First-principles data

When the (111) surface of BaCu9Si4 [I4/mcm] is calculated with DFT (r2SCAN), the surface energy is 1.39 J/m². When Pb2TmSbO6 [C2/c] is calculated with DFT (r2SCAN), the electronic permittivity by r2SCAN is 5.14. When the (112) facet of scheelite-type NaLaW2O8 [I-4] is calculated with HSE06, as a correction to r2SCAN+rVV10, the ionisation energy by HSE06 is 8.68 eV and the electron affinity by HSE06 is 2.88 eV. We ran DFT (r2SCAN) on Bi3InS6 [R3m] and found that its density is 5.90 g/cm³ and its cohesive energy is 3.16 eV/atom. When substitutional In on the Zn site in MgZn7Se8 [F-43m] is calculated with a hydrogen-like model (on r2SCAN's band mass) (remark: a hydrogen-like estimate), the defect's deepest level by HSE06, from the nearer band edge is 0.02 eV and the In's donor level below the conduction-band bottom, by HSE06 is 0.02 eV. We ran DFT (r2SCAN) on NaSrAs [P-62m] and found that its energy of formation is -1.07 eV per atom. We ran r2SCAN+rVV10 on SrAg2Sn2 [I4/mmm] and found that its density is 7.13 g/cm³, its energy above competing phases is -9 meV/atom, its cohesive energy is 3.44 eV/atom and its states at Fermi level is 0.31 per eV per atom. We ran DFT (r2SCAN) on Ba4FeTaO8 [Cmmm] and found that its energy of formation is -2.91 eV per atom. When TiS2 (C2/m) is measured, the volume is 39.12 Å³/atom (diffraction). When TiS2 [R3m] (no spin) is calculated with DFT (r2SCAN), the volume is 19.7 Å³ per atom. We ran an estimate of Ce³⁺'s light (PBEsol ΔSCF and a learned potential's force constants) on Ca3Ga2Si3O12 garnet and found that its estimated Stokes shift of Ce³⁺ is 0.21 eV and its estimated width of each of Ce³⁺'s two emission bands at 300 K is 195 meV. We ran r2SCAN+rVV10 on TbBi3S6 [P21/m] and found that its energy of formation is -0.94 eV per atom. We ran DFT (r2SCAN) on CuTi8O10(O2)(SO4)7 [P1] and found that its largest atomic moment is 0.79 μB, its magnetisation is 0.02 T and its lead of parallel spins over the best other order is 1425 meV per magnetic atom.